orthorhombic La$_{2}$Mo$_{3}$O$_{12}$ (C222); GGA-PBE; formation energy: -2.48 eV/atom [observed: La2Mo3O12 (monoclinic, C2/c): formation enthalpy -4324 kJ/mol]
tetragonal RbMn$_{4}$As$_{3}$ (P4/mmm); GGA-PBE; calculated band gap: 0.00 eV
monoclinic CdNpF$_{6}$ (P2$_{1}$/m); r²SCAN; calculated band gap: 1.56 eV
orthorhombic NaCrIBr$_{2}$ (Pnma); r2SCAN+rVV10; density: 4.41 g/cm³; energy above competing phases: 48 meV/atom; cohesive energy: 3.01 eV/atom
NbAgCs₂Se₄ (Fddd); GGA-PBE; volume: 37.5 Å³/atom [observed: volume 34.89 Å³/atom (diffraction)]
cubic K$_{2}$MoCl$_{6}$ (Fm$\bar{3}$m); GGA-PBE; magnetic moment: 0.22 μB/atom
CoAlBO4 (I-4); r2SCAN+U; volume: 10.2 Å³/atom
orthorhombic CoTeO$_{3}$ (Pnma); r2SCAN+rVV10; magnetic moment: 0.00 μB/atom
tetragonal NaSbO$_{2}$ (I$\bar{4}$); GGA-PBE; magnetic moment: 0.00 μB/atom
orthorhombic NaBeF$_{3}$ (Pnma); r2SCAN+rVV10; magnetic moment: 0.00 μB/atom
WOsCsO₆ (Imma); r²SCAN; magnetic moment: 0.00 μB/atom
rhombohedral In$_{2}$Te$_{3}$ (R3m); HSE06; calculated least direct gap: 1.26 eV [observed: In2Te3 (F-43m): smallest direct gap 1.14 eV (298 K)]
tetragonal FeO (I4$_{1}$md); r2SCAN+U; calculated band gap: 1.23 eV
cubic Na$_{4}$Mg(CN$_{2}$)$_{3}$ (Im$\bar{3}$m); r²SCAN; volume: 11.7 Å³/atom
monoclinic PtSiS (P2$_{1}$); r2SCANh; formation energy: -0.85 eV/atom
cubic NaBa$_{3}$AgTe$_{3}$ (Pm$\bar{3}$m); r²SCAN; density: 4.64 g/cm³; energy above competing phases: 263 meV/atom; cohesive energy: 3.45 eV/atom